Simulation summary

Task: estimate the r²SCAN+U+rVV10 result for V₂K₃Cl₉ in P6₃/mmc.
Answer: average volume per atom 25 Å³/atom

Task: estimate the DFT (r2SCAN) result for Au₁₀Pd₂Sr in Fmmm.
Answer: average volume per atom 19 Å³/atom

Task: estimate the DFT (r2SCAN) result for AuPd₄Y₅ in P4/mmm.
Answer: average volume per atom 22 Å³/atom

Q: What does DFT (r2SCAN) give for Rh₂RuCr in I4/mmm?
A: The average volume per atom is 14 Å³/atom.

Q: What does DFT (r2SCAN) give for Ir₄La₂Sb₃As in P4̄m2?
A: The average volume per atom is 21 Å³/atom.

Task: estimate the DFT (r2SCAN) result for NaPuP₂O₈ in C2/m.
Answer: average volume per atom 14 Å³/atom

Q: What does DFT (r2SCAN) give for NbNa₅O₅ in C2/c?
A: The average volume per atom is 14 Å³/atom.
When NbNa5O5 (C2/c) is measured, the volume is 13.87 Å³/atom (diffraction).

Q: What does DFT (r2SCAN) give for CuNi₂Gd₂ in Immm?
A: The average volume per atom is 18 Å³/atom.

Task: estimate the DFT (r2SCAN) result for Ga₈Pd₄Ca in I4/mmm.
Answer: average volume per atom 16 Å³/atom

Task: estimate the r²SCAN+rVV10 result for C₁₇H₂₀Br₂O in P2₁.
Answer: average volume per atom 10 Å³/atom

Task: estimate the DFT (r2SCAN) result for Al₅Mo in P321.
Answer: average volume per atom 15 Å³/atom
As measured, it has a volume of 15.45 Å³/atom (diffraction).

Task: estimate the r²SCAN+rVV10 result for YTl₃Sb₂Se₆ in C2/m.
Answer: average volume per atom 28 Å³/atom

Q: What does r²SCAN+rVV10 give for ScNH₃Cl₃ in P1̄?
A: The average volume per atom is 17 Å³/atom.
Measurements on it find a volume of 17.13 Å³/atom (diffraction).

Q: What does r²SCAN+rVV10 give for La₄Sr₂Sb₃N₂ in I4/mmm?
A: The average volume per atom is 30 Å³/atom.

Task: estimate the DFT (r2SCAN) result for VHoB₄ in Pbam.
Answer: average volume per atom 10 Å³/atom

Task: estimate the r²SCAN+rVV10 result for C₄H₄CuO₆ in P2₁2₁2.
Answer: average volume per atom 9 Å³/atom
In the lab, C4H4CuO6 (P21212) shows a volume of 8.75 Å³/atom (200 K, diffraction).